First-principles data

With WC, we obtain for tetragonal HgCd$_2$Te$_3$ [I$\bar{4}$m2] a calculated lowest direct band-gap energy E$_{dir}$ of 0.337 eV.
With PBE+D3(BJ), we obtain for tetragonal Sn$_5$ZnO$_6$ [P4mm] a calculated lowest direct band-gap energy E$_{dir}$ of 1.188 eV.
With GW (G0W0 from PBE), we obtain for orthorhombic ordered Ba$_{0.5}$Sr$_{0.5}$ZrO$_3$ [Amm2] a calculated lowest direct band-gap energy E$_{dir}$ of 5.071 eV.
Calculations on rhombohedral Ru$_4$Ge$_3$C [R3] (uniaxial strain ε = +1% along [0001]) with optB88-vdW (remark: doubtful: the gap is so narrow that the bands may be crossed or inverted) yield a calculated lowest direct band-gap energy E$_{dir}$ of 0.165 eV.
With r2SCAN, we obtain for Sc3InN4 [Pm-3m] (on the lattice of Sc3TiN4) a calculated lowest direct band-gap energy E$_{dir}$ of 1.041 eV.
Calculations on tetragonal Sn$_2$Ba$_3$ [P4$_3$2$_1$2] (uniaxial strain ε = -1% along [001]) with PBE0@PBE yield a calculated lowest direct band-gap energy E$_{dir}$ of 1.615 eV.
Calculations on trigonal ZnMg$_2$O$_3$ [P$\bar{3}$m1] (-1.5% strain along [0001], no Poisson relaxation) with GW (G0W0 from PBE) yield a calculated lowest direct band-gap energy E$_{dir}$ of 5.325 eV.
Calculations on defect chalcopyrite HgGa2Se4 [I-4] with HSE06@PBE yield a calculated lowest direct band-gap energy E$_{dir}$ of 1.777 eV. As measured, it has a smallest direct gap of 1.95 eV (thiogallate, 300 K, optical).
With LDA (VWN), we obtain for a free-standing 2D crystal of ScGe$_2$SbS$_5$ a calculated lowest direct band-gap energy E$_{dir}$ of 0.857 eV.
With GW (G0W0 from PBEsol), we obtain for trigonal SnLi$_2$N$_2$ [P$\bar{3}$m1] a calculated lowest direct band-gap energy E$_{dir}$ of 3.219 eV.
With PW91, we obtain for monoclinic Al$_2$ZnP$_2$I$_2$ [C2] (under biaxial strain of +2% in the (001) plane) a calculated lowest direct band-gap energy E$_{dir}$ of 1.437 eV.
With PBEsol, we obtain for monoclinic ordered CuIn$_{0.75}$Ga$_{0.25}$O$_2$ [P2/m] (uniaxial strain ε = +3% along [100]) a calculated lowest direct band-gap energy E$_{dir}$ of 0.482 eV.
Calculations on rhombohedral Zn$_4$Mg$_3$O$_7$ [R3m] (R3m ordered phase, 14% dissimilar pairs) with PBEsol yield a calculated lowest direct band-gap energy E$_{dir}$ of 0.906 eV.
Calculations on tetragonal magnesium metastannate [I4/mcm] (lattice fixed to that of MgTiO$_3$) with PBE yield a calculated lowest direct band-gap energy E$_{dir}$ of 2.678 eV.
Calculations on Ge2SbS2I3 [Cmcm] (at 0.5 GPa) with HSE06@PBE yield a calculated lowest direct band-gap energy E$_{dir}$ of 1.369 eV.
With mBJ, we obtain for 2H-aluminum nitride a calculated lowest direct band-gap energy E$_{dir}$ of 5.335 eV. In experiments on AlN (P63mc), the band gap is 6.0 eV (direct).
Calculations on orthorhombic tridymite (silicon dioxide) [C222$_1$] (under biaxial strain of +3% in the (100) plane) with HSE06@PBE yield a calculated lowest direct band-gap energy E$_{dir}$ of 7.133 eV. When unstrained SiO2 (P42/mnm) is measured, the optical gap is 8.75 eV (single crystal, 290 K, optical absorption threshold).
With LDA, we obtain for β-lithium nitride ((10$\bar{1}$0)-plane biaxial strain: +2.25%, cell clamped out of plane) a calculated lowest direct band-gap energy E$_{dir}$ of 2.105 eV.
Calculations on cubic perovskite cesium magnesium fluoride with HSE06@PBE yield a calculated lowest direct band-gap energy E$_{dir}$ of 8.785 eV.
With HSE06@PBE, we obtain for monoclinic CdPbTe$_2$ [Cm] a calculated lowest direct band-gap energy E$_{dir}$ of 1.471 eV.
Calculations on orthorhombic barium orthostannate [Pnma] (at 6 GPa) with HSEsol yield a calculated lowest direct band-gap energy E$_{dir}$ of 4.472 eV.
With BLYP, we obtain for wurtzite aluminium phosphide [P6$_3$mc] (uniaxial strain ε = -1% along [1$\bar{1}$00]) a calculated lowest direct band-gap energy E$_{dir}$ of 2.384 eV. Measurements on unstrained AlP (cubic, F-43m) find a smallest direct gap of 3.6 eV (4.2 K, at Γ point).
With PBE0@PBE, we obtain for a free-standing 2D crystal of Bi$_3$SbSe$_2$Te$_4$ a calculated lowest direct band-gap energy E$_{dir}$ of 2.272 eV.
Calculations on a free-standing 2D crystal of Sc$_5$BiSe$_2$Te$_7$ with HSE06 yield a calculated lowest direct band-gap energy E$_{dir}$ of 1.522 eV.